Ti2NbMo5 (space group I4/mmm), neutral Mo-on-Nb antisite, 32-atom cell | rVV10 | D(E) averaged from about 0.4 eV below to about 0.4 eV above EF: 0.985 states/eV per atom
ordered Sn0.125Ge0.25Si0.625 (space group Pmm2, #25), neutral germanium vacancy (site 2 of 2), 32-site supercell, all Δμ = 0 relative to the elemental phases | LDA (remark: doubtful: it includes the strain energy of another functional's geometry) | E_form: 2.85 eV
Ag4HgGe2S7 (space group Cc), Ca substituting for Ag (site 4 of 4), 1 in 8 | r²SCAN | calculated largest gap near EF: 0.962 eV | calculated gap between the highest occupied and lowest unoccupied levels: 0.000 eV
AgNCO (space group P21/m), As substituting for O, 1 in 8 | r2SCAN+D4 | energy of substitution: 1.78 eV
ordered Mg0.5Cd0.25Hg0.25Te (space group I-4, #82), neutral native magnesium interstitial, 32-site supercell, all Δμ = 0 relative to the elemental phases | HSE06 (remark: doubtful: it includes the strain energy of another functional's geometry) | E_form: -0.21 eV
ordered Cd0.2Hg0.8S0.2Se0.8 (space group I-4m2, #119), (100) surface plane, 8.6 Å thick layer | vdW-DF2 (remark: doubtful: it includes the strain energy of another functional's geometry) | surface energy γ: 0.22 J/m²
Bi2Sb4STe8 (space group Cm, #8), freestanding sheet, 1L nanosheet | r2SCAN+D3(BJ) | ionization potential: 5.20 eV
KMgSbBr6 (space group P312) | r²SCAN | C44: 6.57 GPa | ν (Hill average): 0.313 | longitudinal sound velocity vl (polycrystalline): 2.550 km/s | polycrystalline shear wave velocity: 1.330 km/s | elastic-constant Debye temperature TD: 135.7 K
D022 Al3Nb | SevenNet-0 (machine-learned potential) | mean atomic volume: 16.1 Å³/atom
SnIrRuMg (space group F-43m, #216), (110) surface plane, 4.4 Å thick layer | LDA | electron work function: 3.75 eV
PoSbI (space group C2/m, #12), substitutional tellurium on the iodine site, substitution level 1/12 | PET-MAD-S 1.6+D3(BJ) (machine-learned potential) | energy of substitution: 1.32 eV
Ca6ZnGa (space group I4/mmm), (100) surface, 13.1 Å film | HSE06 | electron work function: 2.96 eV
AlAu2 (space group Cmc21, #36), (010) surface plane, 8.9 Å thick layer | BEEF-vdW (remark: doubtful: it includes the strain energy of another functional's geometry) | surface energy γ: 0.98 J/m²
Ta2SrO6 (space group P-31m, #162), (10-11) surface plane, 10.4 Å thick layer | r2SCAN+rVV10 | calculated band gap Eg: 4.83 eV; vs expt.: bulk Ta2SrO6 (Pnma): band gap 4.4 eV (powder, diffuse-reflection absorption spectroscopy)
PtBa4O6 (space group R-3c, #167), neutral oxygen vacancy, 44-atom supercell | DD-r2SCANH | calculated largest gap near EF: 3.889 eV | calculated gap between the highest occupied and lowest unoccupied levels: 3.889 eV
Al4Rh5Zr (space group P4/mmm, #123) | HISS | D(E) averaged from about 0.2 eV below to about 0.2 eV above EF: 0.167 states/eV per atom
BiGa2In6 (space group C2/m, #12), (010) surface plane, 9.4 Å thick layer | PBEsol (remark: doubtful) | D(E) averaged from about 0.2 eV below to about 0.2 eV above EF: 0.463 states/eV per atom
Ge7Si4C (space group Cm, #8), neutral silicon-on-germanium antisite (site 5 of 7), 36-site supercell, all Δμ = 0 relative to the elemental phases | r²SCAN | E_form: -0.09 eV
ordered Ta0.25Nb0.75W (space group I4mm, #107) | r²SCAN | D(E) averaged from about 0.4 eV below to about 0.4 eV above EF: 0.671 states/eV per atom | mixing energy relative to NbW and TaW in the P4/nmm structure: -0.018 meV per atom
CdSb2 (space group P-3m1, #164) | sX-LDA | calculated band gap Eg: 0.00 eV
AlNb3C2N2 (space group P3m1, #156), neutral aluminum-on-niobium antisite (next to 1 C and 3 N), 32-atom supercell | rMS-RPBEl | D(E) averaged from about 0.4 eV below to about 0.4 eV above EF: 0.321 states/eV per atom
SnReW (space group I4/mmm, #139) | MS-PBEl (remark: doubtful) | D(E) averaged from about 0.4 eV below to about 0.4 eV above EF: 0.412 states/eV per atom
ordered In0.25Ga0.75S (space group Cm, #8) | r2SCAN+D3(BJ) | average distance from Ga to its 4 nearest neighbors: 2.383 Å | average distance from In to its 4 nearest neighbors: 2.513 Å
MnCuSrTe3 (space group P21/m, #11), (010) surface plane, 4.1 Å thick layer | PBEsol+SOC | magnetization M: 0.67 μB/atom